DFT results

formula & space group & system & measured & functional & result \\
\hline
half-Heusler UPtSn & - & - & a = 6.617 Å (diffraction) & DFT-PBEsol & lattice parameter a 6.568 Å; density ρ 12.94 g/cm³; average nearest-neighbor distance 2.844 Å \\
Ca3Fe2O5Br2 & I4/mmm & - & - & r2SCAN+D3(BJ) & lattice parameter a 3.856 Å; length of lattice vector c 25.05 Å; density ρ 4.205 g/cm³; average nearest-neighbor distance 2.253 Å; d$_{min}$(O–first shell) 1.901 Å; distance from O to its farthest first-shell neighbor 1.941 Å \\
Hf$_2$RuAl$_3$ & P6$_3$/mmc & - & - & DFT-r2SCAN & lattice parameter a 5.233 Å; length of lattice vector c 8.444 Å; density ρ 8.940 g/cm³; average nearest-neighbor distance 2.729 Å \\
ordered GaSe$_{0.625}$S$_{0.375}$ & P3m1 & at 2 GPa & - & HSE06+D3 & lattice parameter a 3.655 Å; length of lattice vector c 30.87 Å; density ρ 4.875 g/cm³; average nearest-neighbor distance 2.392 Å; d$_{min}$(Ga–first shell) 2.342 Å; distance from Ga to its farthest first-shell neighbor 2.437 Å \\
Ba$_2$Sr$_2$Se$_3$Te & Pmmm & -1% biaxial strain parallel to (001) & - & DFT-HSE06 & lattice parameter a 4.613 Å; unit-cell edge length b 6.486 Å; length of lattice vector c 9.409 Å; density ρ 4.804 g/cm³; average nearest-neighbor distance 3.230 Å; d$_{min}$(Ba–first shell) 3.209 Å \\
alpha-Bi$_2$SeO$_5$ & - & +4.5% biaxial strain parallel to (010) & Bi2SeO5 (Aem2): a = 11.425, b = 16.244, c = 5.487 Å (293 K, diffraction, on the paper's own axes) & r2SCAN+D3(BJ) & lattice parameter a 11.87 Å; unit-cell edge length b 15.80 Å; length of lattice vector c 5.727 Å; density ρ 7.138 g/cm³; average nearest-neighbor distance 1.926 Å; d$_{min}$(Se–first shell) 1.702 Å \\
LaO2 & C2/m & - & - & DFT-PBEsol & lattice parameter a 6.747 Å; unit-cell edge length b 4.094 Å; length of lattice vector c 6.606 Å; density ρ 6.278 g/cm³; average nearest-neighbor distance 2.085 Å; lattice parameter β (conventional cell) 97.68 degrees \\
UAs2 & Pnma & +1.2% biaxial strain in the (100) plane & - & DFT-PBEsol & lattice parameter a 6.901 Å; unit-cell edge length b 3.867 Å; length of lattice vector c 9.358 Å; density ρ 10.32 g/cm³; average nearest-neighbor distance 2.776 Å; d$_{min}$(As–first shell) 2.602 Å \\
KInBiH & P3m1 & - & - & DFT-r2SCAN & lattice parameter a 4.700 Å; length of lattice vector c 6.119 Å; density ρ 5.162 g/cm³; average nearest-neighbor distance 2.344 Å \\
SrAg$_2$SnS$_3$Se & P1 & - & - & DFT-r2SCAN & lattice parameter a 6.345 Å; unit-cell edge length b 6.384 Å; length of lattice vector c 6.395 Å; density ρ 4.991 g/cm³; average nearest-neighbor distance 2.538 Å \\
CaRuCuSi2 & I-4m2 & - & - & DFT-r2SCAN & lattice parameter a 4.017 Å; length of lattice vector c 10.11 Å; density ρ 5.309 g/cm³; average nearest-neighbor distance 2.525 Å; d$_{min}$(Ru–first shell) 2.380 Å; distance from Ru to its farthest first-shell neighbor 2.380 Å \\
Cu$_4$ZnHgSn$_2$Se$_4$Te$_4$ & Amm2 & - & - & DFT-r2SCAN & lattice parameter a 8.509 Å; unit-cell edge length b 8.443 Å; length of lattice vector c 11.87 Å; density ρ 6.167 g/cm³; average nearest-neighbor distance 2.515 Å \\